Calculated properties

TaPd in P4/nmm
functional: PET-MAD-S 1.6 (machine-learned potential)
volume: 16.4 Å³/atom

VPt2S6 in P-3m1
functional: r2SCAN+rVV10
volume: 18.5 Å³/atom

orthorhombic GePtZr in Pnma, No. 62, +0.5% biaxial strain in the (001) plane
functional: PBEsol
volume: 16.9 Å³/atom
measured: unstrained GePtZr (Pnma): volume 16.91 Å³/atom (295 K, diffraction)

monoclinic AsS2 in C2/m, No. 12, +2% uniaxial strain along [010]
functional: rev-vdW-DF2
volume: 23.1 Å³/atom